Simulation summary

Compound & Space group & Case & Theory & Remark & Total magnetic moment per atom [μB/atom] & lab value \\
\hline
triclinic Cd$_{2}$Mn$_{2}$SSe$_{3}$ & P1 & uniaxial [001] strain of +2.4% & DFT-HSE06 & - & 0.0 & - \\
tetragonal Mn$_{2}$CoGe & P4/mmm & (001) plane strained biaxially by +3%, remaining dimensions unchanged & DFT-HSE06 & doubtful: it relaxed to a cell whose proportions differ from the given one's by over 8% & 2.6 & unstrained Mn2CoGe (F-43m): saturation moment per atom 0.7475 μB (polycrystal, 5 K, SQUID) \\
Ba2OsP2 & I4/mmm & - & rSCAN & - & 0.1 & - \\
hexagonal MnPtFe$_{6}$ & P$\bar{6}$m2 & - & DFT-PBEsol & doubtful & 0.3 & - \\
orthorhombic Co$_{3}$GeSi & Cmcm & - & AM05 & - & 0.2 & - \\
rhombohedral Eu$_{2}$PBr & R$\bar{3}$m & uniaxial [11$\bar{2}$0] strain of +2% & DFT-HSE06 & - & 3.5 & - \\
fergusonite GdNbO$_{4}$ & - & (001) plane strained biaxially by +3%, remaining dimensions unchanged & DFT-PBEsol & - & 1.2 & - \\
tetragonal ReCoIn & I4mm & - & DFT (LDA) & - & 0.0 & - \\
rhombohedral FeAu & R$\bar{3}$m & - & DFT-HSE06 & - & 1.7 & - \\
Cr5Al2C3 & R-3m & - & DFT-PBEsol & - & 0.2 & - \\
PbFe2Cl6 & P-31m & - & DFT-PBEsol & - & 0.9 & - \\
FeCoPt2 & P4/mmm & on the lattice of MoCoPt2 & v2-sregTM & - & 1.4 & - \\
monoclinic CrZrN$_{2}$ & C2/m & parallel spins & WC & - & 0.5 & - \\
triclinic MnZn$_{2}$WO$_{6}$ & P1 & parallel spins & BLYP & - & 0.5 & - \\
tetragonal Sc$_{2}$CoPb & P4/mmm & - & DFT-r2SCAN & doubtful: it relaxed to a cell whose proportions differ from the given one's by over 8% & 0.3 & - \\
hexagonal PuS & P6$_{3}$/mmc & wurtzite input cell & DFT (LDA) & - & 2.9 & - \\
tetragonal Fe$_{2}$Pt$_{5}$Ni$_{2}$Si & P4/mmm & - & DFT-r2SCAN & - & 0.9 & - \\
rhombohedral Mn$_{2}$Fe$_{3}$Pt$_{3}$ & R3m & pressurized to 6 GPa & DFT-PBEsol & - & 0.0 & - \\
hexagonal Cr$_{2}$GeN & P6$_{3}$/mmc & - & DFT-PBEsol & - & 0.2 & - \\
hexagonal PuRhAl & P$\bar{6}$2m & - & optB88-vdW & not the ground state & 1.7 & - \\
tetragonal CuZrF$_{6}$ & I4/m & - & HLE17 & - & 0.1 & - \\
trigonal PdNi$_{2}$ & P$\bar{3}$m1 & - & DFT (LDA) & - & 0.5 & - \\
cubic MgFeIr$_{2}$ & Fm$\bar{3}$m & - & SOGGA & - & 1.0 & - \\
tetragonal AmOCl & P4/nmm & uniaxial [110] strain of +2.25% & PBEsol+SOC & - & 1.9 & - \\